HSE06@PBE predicts that CdZn5O6 [Cm] (-1.5% biaxial strain in the (010) plane) has a computed smallest direct gap of 2.083 eV.
In experiments on unstrained WO3 (P21/c), the smallest direct gap is 3.5 eV (direct optical gap, photoelectrochemical). HSE06@PBE gives WO3 [P4/nmm] (+2.25% uniaxial strain along [001]) a computed smallest direct gap of 2.213 eV.
Measurements on BaS (Fm-3m) find a smallest direct gap of 3.94 eV (NaCl type, single crystal, 2 K, direct gap at X point). vdW-DF-cx gives NaCl-type barium sulphide a computed smallest direct gap of 2.361 eV.
Experiment gives GaS (P63/mmc) a smallest direct gap of 2.83 eV (single crystal, 298 K, peak position, possibly excitonic, reflection peak). HSE06@PBE predicts that gallium monosulfide (GaS) [R3m, rhombohedral] has a computed smallest direct gap of 2.476 eV.
PBE predicts that MgSn3O4 [Cm] has a computed smallest direct gap of 1.318 eV.
When GaAl2N3 (alloy, P63mc) is measured, the band gap is 4.87 eV (film, optical transmittance and reflectance). PBEsol+D3(BJ) gives GaAl2N3 [Immm] (-0.8% uniaxial strain along [100]) a computed smallest direct gap of 2.878 eV.
In the lab, unstrained AlN (P63mc) shows a band gap of 6.02 eV (298 K, direct). GW (G0W0 from LDA) gives aluminium nitride (AlN) (+1.2% shear strain between [0001] and [1-100]) a computed smallest direct gap of 5.686 eV.
HSE06@PBE predicts that Na₂TaNbO₆ [R3, rhombohedral] (+2% biaxial strain in the (0001) plane) has a computed smallest direct gap of 4.534 eV.
PBEsol gives caesium hexachlorogermanate (Cs₂GeCl₆) [Fm3̄m, cubic] (-1.5% biaxial strain in the (001) plane) a computed smallest direct gap of 2.090 eV.
PBE gives Ba₄SrZr₅O₁₅ [Cmmm, orthorhombic] (+2.25% biaxial strain in the (001) plane, other dimensions held) a computed smallest direct gap of 3.197 eV.
In the lab, MgZnO2 (alloy, P63mc) shows a band gap of 4.5 eV (film). PBE predicts that MgZnO2 [P3m1] (-1.5% biaxial strain in the (0001) plane) has a computed smallest direct gap of 1.466 eV.
HSE06 gives rubidium niobate (RbNbO₃) [P4mm, tetragonal] (on the lattice of KNbO3) a computed smallest direct gap of 3.615 eV.